Computed values

| crystal | symmetry | functional | incompressibility [GPa] | experiment |
|---|---|---|---|---|
| Y5BiTe5 | C2/m | r²SCAN+rVV10 | 53 | - |
| CHf4N3 | No. 166 | r2SCAN | 271 | - |
| CHf6O | No. 163 | r²SCAN+rVV10 | 155 | - |
| FeMg18O27Zn8 | No. 12 | r2SCAN | 174 | - |
| Ta3B2 | P4/mbm | PBEsol | 277 | - |
| BaMg2O3 | Cmc21 | r2SCAN | 94 | - |
| Ba16O32YZr7 | No. 123 | r2SCAN | 112 | - |
| AlMg3Rh2 | No. 227 | r2SCAN | 100 | - |
| BiPd6Zr | No. 123 | r2SCAN | 157 | - |
| hP12-WB2 | P63/mmc | PBEsol | 338 | bulk modulus = 349 GPa (powder, ultrasonic) |
| AlB8Hf3 | No. 191 | r2SCAN | 242 | - |
| Bi7WAs8S24 | P1 | r²SCAN+rVV10 | 43 | - |
| Fe13O15 | P-1 | r²SCAN+U | 154 | - |
| CTa2 | No. 60 | r2SCAN | 282 | - |
| BCs2H4 | No. 11 | r²SCAN+rVV10 | 5 | - |
| Ir3O8Ti | No. 71 | r2SCAN | 281 | - |